Simulation summary

- Fe4CoSe8 (C2/m): HISS maximum local spin moment 3.267 Bohr magnetons
- double perovskite Ba2GdSbO6: r²SCAN0 maximum local spin moment 6.800 Bohr magnetons
- PNi2GaO6 (R3): vdW-DF-cx+U maximum local spin moment 1.774 Bohr magnetons
- PtNi3O6 (R3): M06-SX (remark: not the ground state) maximum local spin moment 1.722 Bohr magnetons
- VTiMoS6 (P3m1): HSEsol maximum local spin moment 1.116 Bohr magnetons
- TiVO4 (I41md), +2% uniaxial strain along [100]: hybrid DFT (HSE06) maximum local spin moment 1.017 Bohr magnetons
- VHfS2Se2 (C2/m): hybrid DFT (HSE06) maximum local spin moment 1.576 Bohr magnetons
- TiMnO3-II: DFT (LDA) maximum local spin moment 4.560 Bohr magnetons [experimental value: ordered moment = 3.9 μB (for Mn, 2 K, neutron diffraction)]
- rhombohedral BiFeO3 (R3c), -2% biaxial strain in the (11-20) plane: PBEsol+SOC maximum local spin moment 3.611 Bohr magnetons, maximum absolute local orbital moment 0.025 Bohr magnetons [experimental value: unstrained BiFeO3 (rhombohedrally distorted perovskite, R3c): ordered moment = 4.11 μB (single crystal, for Fe)]
- ordered CdMnS0.5Se1.5 (P1): PBEsol+SOC maximum local spin moment 4.214 Bohr magnetons, maximum absolute local orbital moment 0.011 Bohr magnetons
- Cs4TiVF10 (C2/m): N12 maximum local spin moment 2.085 Bohr magnetons
- wolframite-type manganese molybdate (P2/c), -2.25% biaxial strain in the (001) plane: PBEsol+U maximum local spin moment 4.429 Bohr magnetons
- NaCl-type terbium monotelluride, +2% biaxial strain in the (110) plane: hybrid DFT (HSE06) maximum local spin moment 5.993 Bohr magnetons
- C18H19Cl2FeN6O3S2 (Cc): hybrid DFT (HSE06) maximum local spin moment 4.017 Bohr magnetons
- SrGdF5 (P4/mmm): DFT (r2SCAN) maximum local spin moment 6.751 Bohr magnetons
- Rb2CoF6 (Fm-3m), -3.6% uniaxial strain along [001], other dimensions held: hybrid DFT (HSE06) maximum local spin moment 1.004 Bohr magnetons